Computed values

[MACE-MPA-0+D3(BJ) (machine-learned potential)] monoclinic sodium actinium lutetium sulfide Na2AcLuS4 in P2/m: volume = 23.1 Å³/atom
[DFT-HSE06] K2Ca2IBr5 in P1: volume = 38.5 Å³/atom
[DFT-r2SCAN] orthorhombic LaVO4 (lanthanum vanadate) in Pban: volume = 13.4 Å³/atom; vs measured: LaVO4 (P21/c): volume 13.91 Å³/atom (diffraction)
[DFT-PBEsol] LuCo2Ge2 in I4/mmm, +1.5% uniaxial strain along [001]: volume = 14.9 Å³/atom
[optB88-vdW] SnGe in Pmma: volume = 30.3 Å³/atom
[r2SCANh+SOC] monoclinic LiSeSbS in Pm: volume = 23.6 Å³/atom
[DFT (LDA)] tetragonal AgBaSeF in P4/nmm: volume = 20.6 Å³/atom
[DFT-PBEsol] cubic ordered Sc0.75Al0.25N in Pm-3m, +4.5% biaxial strain parallel to (001): volume = 11.3 Å³/atom
[DFT-r2SCAN] cubic intermetallic MgZrPdAg in F-43m: volume = 18.1 Å³/atom
[DFT-r2SCAN] monoclinic Ti3GeO8 in C2/m: volume = 10.1 Å³/atom
[rVV10] orthorhombic Sb2Se3 in Pnma, -2% uniaxial strain along [001]: volume = 28.7 Å³/atom; vs measured: unstrained Sb2Se3 (Pnma): volume 27.09 Å³/atom (diffraction)
[DFT (LDA)] tetragonal AlGa2BAs4 in P-42m: volume = 19.8 Å³/atom
[optB88-vdW] orthorhombic intermetallic ScCu2Au2Sn in Imm2: volume = 17.8 Å³/atom
[rMS-RPBEl] hexagonal titanium palladium antimonide Ti6PdSb2 in P-62m: volume = 18.1 Å³/atom
[AM05] MgO in Fm-3m: volume = 9.4 Å³/atom; vs measured: volume 9.34 Å³/atom (296 K, diffraction)
[DFT-r2SCAN] triclinic NiK4Sb2S8 in P-1: volume = 28.7 Å³/atom